{"compound": "NbRh2Hg", "space_group": "I4/mmm, No. 139", "system": "-1% biaxial strain parallel to (001)", "method": "BEEF-vdW", "calculated band gap [eV]": 0.00}
{"compound": "Cs2CoClF5", "space_group": "I4mm, No. 107", "method": "hybrid DFT (HSE06)", "remark": "doubtful", "volume [Å³ per atom]": 22.6}
{"compound": "AlB2-type HfB2", "space_group": "P6/mmm", "system": "-1.5% uniaxial strain along [11-20]", "method": "rev-vdW-DF2", "volume [Å³ per atom]": 9.8, "experiment": "unstrained HfB2 (P6/mmm): volume = 9.90 Å³/atom (diffraction)"}
{"compound": "NiCu", "space_group": "I41/amd", "system": "on the lattice of AuCu", "method": "DFT (r2SCAN)", "magnetic moment [μB per atom]": 0.37}
{"compound": "4H-SnS2", "system": "+4.5% biaxial (0001) strain at constant perpendicular cell length", "method": "rev-vdW-DF2", "energy relative to the unstrained cell [meV/atom]": 38.69, "mean in-plane stress, positive in tension [GPa]": 5.557}
{"compound": "SC16 GaAs", "space_group": "Pa-3", "system": "+1% uniaxial strain along [001]", "method": "hybrid DFT (HSE06)", "energy relative to the unstrained cell [meV/atom]": 0.765, "uniaxial stress, positive in tension [GPa]": 1.133}
{"compound": "AgSeF6", "space_group": "Fm-3m, No. 225", "method": "DFT (PBEsol)", "density of states within about 0.2 eV of the Fermi level [states/eV per atom]": 0.149, "shear modulus (Hill average) [GPa]": 13.63, "Young's modulus (Hill average) [GPa]": 37.57, "elastic constant C11 [GPa]": 104.4, "elastic constant C12 [GPa]": 25.13, "elastic constant C44 [GPa]": 5.36}
{"compound": "VTaRh6", "space_group": "P4/mmm, No. 123", "method": "DFT (r2SCAN)", "density of states within about 0.2 eV of the Fermi level [states/eV per atom]": 0.486}
{"compound": "BaSrCa2Cu", "space_group": "P4/mmm, No. 123", "method": "PET-OMat-S (machine-learned potential)", "elastic constant C44 [GPa]": 7.38, "Poisson's ratio (Hill average)": 0.274, "longitudinal speed of sound in a polycrystal [km/s]": 3.002, "transverse speed of sound in a polycrystal [km/s]": 1.675, "elastic Debye temperature [K]": 159.6}
{"compound": "BaIr2BAs", "space_group": "I4mm, No. 107", "method": "hybrid DFT (HSE06)", "calculated band gap [eV]": 0.00}
{"compound": "Mg3AuGa3Ge2", "space_group": "P-62m, No. 189", "method": "DFT (PBEsol)", "phonon-limited resistivity at 300 K [μΩ cm]": 21.9}
{"compound": "Nb3Rh2Pt", "space_group": "P4/mmm, No. 123", "method": "hybrid DFT (HSE06)", "volume [Å³ per atom]": 15.6}